Calculated properties

| crystal | space group | system | method | remark | formation energy [eV per atom] | measured |
|---|---|---|---|---|---|---|
| Na2TaNbSe6 | R3 | - | DFT (r2SCAN) | - | -0.9 | - |
| BaSrTi2O6 | Amm2 | - | r2SCAN+rVV10 | doubtful: it includes the strain energy of another functional's geometry | -3.5 | - |
| In2PN | R3m | - | DFT-PBE | - | 0.1 | - |
| ordered PbS0.5Se0.5 | P4/nmm | - | rVV10 | - | -0.6 | - |
| D023 zirconium trialuminide | - | - | DFT-PBE | doubtful: it includes the strain energy of another functional's geometry | -0.5 | formation enthalpy = -206 kJ/mol, or -0.535 eV per atom (at 298 K, by solution calorimetry) |
| CsPbCl2Br perovskite | P4/mmm | - | SCAN | doubtful: it includes the strain energy of another functional's geometry | -1.7 | - |
| tantalum hemicarbide | P-31m | - | DFT (r2SCAN) | doubtful: it includes the strain energy of another functional's geometry | -0.7 | Ta2C (P-3m1): formation enthalpy = -197.5 kJ/mol (298 K) |
| NbMoS2Se2 | P3m1 | - | optB88-vdW | - | -0.9 | - |
| Er11Fe4P6 | C2/m | - | DFT-PBE | - | -0.9 | - |
| ScSiGeNbO8 | I-4m2 | - | DFT (LDA) | - | -3.0 | - |
| ordered Si0.5Ge0.375Sn0.125 | Pmm2 | - | DFT (LDA) | - | 0.1 | - |
| IrCu3 | Pmm2 | - | DFT-PBEsol | - | 0.1 | - |
| CdVF5 | Cmcm | - | PBE+U | - | -2.9 | - |
| GeSb2Te4 | - | sheet | vdW-DF-cx | - | -0.1 | - |
| yttrium niobate | P2/c | - | DFT-PBE | doubtful: it includes the strain energy of another functional's geometry | -3.1 | - |
| ScInAlN3 | C2/m | - | PBE+D2 | doubtful: it includes the strain energy of another functional's geometry | -0.9 | - |